Formula & Symmetry & System & Theory & Incompressibility [GPa] & measured \\
\hline
ordered Ti$_3$Ga$_{0.5}$Al$_{0.5}$ & Fm$\bar{3}$m & - & r2SCAN & 111 & - \\
Sc$_2$IrO$_6$ & P$\bar{3}$1m & - & r2SCAN & 211 & - \\
CaCl$_2$F$_8$ & P4/mcc & - & r2SCAN & 18 & - \\
LiTa$_{12}$O$_{12}$ & P4/mmm & - & r2SCAN & 274 & - \\
YMoN$_2$ & Pnma & - & r2SCAN & 225 & - \\
MnFe$_2$TcO$_6$ & R3 & - & r²SCAN+U & 198 & - \\
CaPt$_3$O$_6$ & Cmmm & - & r2SCAN & 207 & - \\
SrCeEuYBi$_2$Au$_2$O$_{12}$ & P1 & - & r2SCAN & 100 & - \\
Co$_2$Pd$_3$Zn$_4$ & P$\bar{3}$m1 & - & r2SCAN & 150 & - \\
palladium ditelluride (PdTe$_2$) & R$\bar{3}$m & - & r2SCAN & 41 & PdTe2 (trigonal layered CdI2-type, P-3m1): bulk modulus = 62.9 GPa (powder, 300 K, high-pressure XRD) \\
Ti$_6$V$_6$N$_{11}$ & C2/m & - & r2SCAN & 230 & - \\
Cr$_3$AlC & Pm$\bar{3}$m & - & r2SCAN & 160 & - \\
Ge$_3$Sb$_4$ & P$\bar{4}$3m & - & r²SCAN+D4 & 42 & - \\
FeCN3H6Se2 & P-1 & - & r²SCAN+rVV10 & 16 & - \\
V12Mo3C14 & P63/mcm & - & r2SCAN & 297 & - \\
LiMnF4 & I41md & - & r²SCAN+U & 58 & - \\
Ti$_2$Mn$_3$Ge & P6$_3$/mmc & - & r2SCAN & 96 & - \\
Ti$_3$B$_2$C$_2$ & R$\bar{3}$m & - & r2SCAN & 256 & - \\
TiNb$_3$VTe$_4$ & Cm & - & r2SCAN & 62 & - \\
SrFe$_5$P$_3$ & Cmcm & - & r2SCAN & 93 & - \\
V$_8$WGe & R$\bar{3}$m & without spin polarization & r2SCAN & 205 & - \\
LiMnP & R-3m & - & r2SCAN & 54 & - \\
Ta$_6$ReAu & Pm$\bar{3}$ & - & r2SCAN & 237 & - \\
ZnFe$_4$SiO$_8$ & Imm2 & - & r²SCAN+U & 180 & - \\
NaLaTaMoO6 & P21 & - & r2SCAN & 161 & - \\
TaFe$_6$P$_4$ & P$\bar{6}$m2 & - & r2SCAN & 157 & - \\
B$_4$CN$_4$ & R$\bar{3}$c & - & r2SCAN & 129 & - \\
Y$_2$Cu$_2$O$_5$ & Pbam & - & r²SCAN+U & 149 & - \\
Ti3C & P63/mmc & - & r2SCAN & 128 & - \\
MnFe2B & Pnma & - & PBEsol & 282 & - \\
Ag$_2$MgI$_4$ & I$\bar{4}$2m & - & r2SCAN & 14 & - \\
Na2FeSc3O7 & P63/mmc & - & r²SCAN+U & 131 & - \\